Calculated properties

RaW3O10 [P21/c]; r2SCANh; cell volume per atom: 14.4 A^3/atom
Bi3GaTe6 [R3m]; HSE06+D3; cell volume per atom: 30.5 A^3/atom
orthorhombic silicon monophosphide [Cmc21]; r2SCAN+rVV10; cell volume per atom: 20.8 A^3/atom [lab value: volume = 20.64 Å³/atom (293 K, diffraction)]
cubic perovskite lead hafnium oxide; r²SCAN; cell volume per atom: 14.1 A^3/atom [lab value: PbHfO3 (Pbam): volume = 14.10 Å³/atom (100 K, diffraction)]
CaNb2O6 [Cmcm]; HSE06; cell volume per atom: 12.9 A^3/atom [lab value: CaNb2O6 (Pbcn): volume = 12.41 Å³/atom (diffraction)]
Sc6Co2In [Immm]; r²SCAN; cell volume per atom: 20.3 A^3/atom
Bi3AsTe3S3 [P1]; rev-vdW-DF2; cell volume per atom: 29.7 A^3/atom
Ba2ZnSi2O7 [C2/c]; r²SCAN; cell volume per atom: 14.9 A^3/atom [lab value: volume = 14.81 Å³/atom (293 K, diffraction)]
Ca2BiMnO6 [P21/c]; r²SCAN; cell volume per atom: 12.2 A^3/atom
VMo2Re [Immm]; r²SCAN; cell volume per atom: 14.7 A^3/atom
Si2BAs [R3m]; r²SCAN; cell volume per atom: 16.9 A^3/atom
MnNiSn [F-43m]; r²SCAN; cell volume per atom: 17.1 A^3/atom
YAg2In [Fm-3m]; r²SCAN; cell volume per atom: 21.0 A^3/atom [lab value: volume = 20.66 Å³/atom (diffraction)]
NaSn3Te4 [Cmmm]; r2SCAN+rVV10; cell volume per atom: 30.7 A^3/atom
MnGa2 [P-1]; r²SCAN; cell volume per atom: 15.1 A^3/atom
Zn3Al2Te6 [R3]; HSEsol; cell volume per atom: 29.4 A^3/atom